Formula  Space group  System  Functional  Remark  Result  experiment
PtIr2PdGe2Si2  Pm  -  SCAN  doubtful: it includes the strain energy of another functional's geometry  energy of formation -0.65 eV/atom  -
Si<sub>2</sub>GeN<sub>4</sub>  P1, No. 1  -  GGA-PBE  -  energy of formation -0.73 eV/atom  -
B2 AlRu(110) slab  -  10.6 Å thin film  GGA-PBE  -  density of states within about 0.2 eV of the Fermi level 0.988 states/eV per atom  -
CuI  P3m1  sheet, 3 layers  LDA  -  calculated smallest direct gap 1.628 eV  bulk CuI (sphalerite, F-43m): band gap 2.95 eV (298 K, direct)
CsH<sub>2</sub>PO<sub>4</sub>  P2<sub>1</sub>/m, No. 11  neutral hydrogen vacancy defect (Vac<sub>H</sub>) (1-fold site), supercell of 32 atoms  MS2  -  calculated widest gap near the Fermi level 4.668 eV; calculated gap between filled and empty levels 1.116 eV  -
Sr2AgO4  I4/mmm  (001) surface, 18.7 Å film  LDA  doubtful: it includes the strain energy of another functional's geometry  surface energy 0.92 J/m2  -
marcasite-type NiAs<sub>2</sub>  -  copper-for-nickel substitution (Cu<sub>Ni</sub>), sublattice concentration 1/8  r²SCAN  -  lattice constant b 5.790 Å; mean distance from the doped site to its 6 nearest neighbours 2.441 Å; change in volume per atom 1.247 %  -
ZrMoTeO8  P3m1  -  PBE+D3(BJ)  doubtful  hole mass (harmonic mean over directions) 4.647 m_e  -
Al<sub>2</sub>InN<sub>3</sub>  P3m1, No. 156  neutral aluminum vacancy defect (Vac<sub>Al</sub>) (site 4 of 4), relative to the pure elements, supercell of 36 atoms  GGA-PBEsol  -  defect formation energy 8.74 eV  -
Ca<sub>4</sub>LiB<sub>3</sub>N<sub>6</sub>  Im-3m, No. 229  -  r²SCAN  -  static permittivity 13.5  -
MnSe  R-3m  neutral Mn vacancy, 28-atom cell, Se-rich  GGA-PBE  -  defect formation energy -0.28 eV  -
La2Al2I  P63/mmc  neutral La vacancy, 40-atom cell  GGA-PBEsol  -  density of states within about 0.4 eV of the Fermi level 0.533 states/eV per atom  -
Hg<sub>2</sub>Mg<sub>2</sub>S<sub>3</sub>Se(11-20) slab  R3m, No. 160  8.4 Å thin film  PBE+D3(BJ)  -  ionization energy 6.06 eV  -
rock-salt PbTe  Fm-3m  -  HSE06@PBE  -  calculated band gap 0.95 eV  band gap 0.29 eV (cubic, 300 K)
orthorhombic PbCsBr<sub>3</sub>  Pnma, No. 62  -  PBEsol+D3  -  volume 36.2 Å³/atom  volume 39.66 Å³/atom (293 K, diffraction)
CoAl<sub>2</sub>Ru(110) slab  Fm-3m, No. 225  8.2 Å thin film  GGA-PBE  doubtful: it includes the strain energy of another functional's geometry  surface energy 2.24 J/m2  -
monoclinic Cu<sub>2</sub>GeS<sub>3</sub>(010) slab  Cc, No. 9  16.7 Å thin film  GGA-PBEsol  -  surface energy 0.50 J/m2  -
B1 PbSe  -  -  LDA  -  calculated widest gap near the Fermi level 0.370 eV; calculated gap between filled and empty levels 0.370 eV  band gap 0.27 eV (halite)
BN  P-6m2, No. 187  freestanding sheet, layer count 4  LDA  -  mean electron mass 0.53 m_e  -
SnC  P3m1, No. 156  nitrogen-for-carbon substitution (N<sub>C</sub>) (site 1 of 3), sublattice concentration 1/12  GGA-PBE  -  lattice constant a 3.589 Å; lattice constant c 9.124 Å; mean distance from the doped site to its nearest neighbour 1.530 Å; change in volume per atom 0.322 %  -
tetragonal MoNiSr<sub>2</sub>O<sub>6</sub>  -  -  GGA-PBEsol  -  largest spin moment on one atom 1.559 μB  ordered moment 1.88 μB (for Ni, 20 K, neutron powder diffraction)
NiPtFe<sub>2</sub>(110) slab  Pmmm, No. 47  6.4 Å thin film  GGA-PBEsol  -  density of states within about 0.2 eV of the Fermi level 0.899 states/eV per atom; spin polarisation near the Fermi level -60.52 %; largest spin moment on one atom 2.857 μB  -
epsilon-MoO<sub>3</sub>  -  freestanding sheet, 1 ML  vdW-DF-cx  -  cleavage energy 0.36 J/m2  -
ZrO<sub>2</sub>(100) slab  Pca2<sub>1</sub>, No. 29  10.6 Å thin film  GGA-PBE  -  ionization energy 7.08 eV  -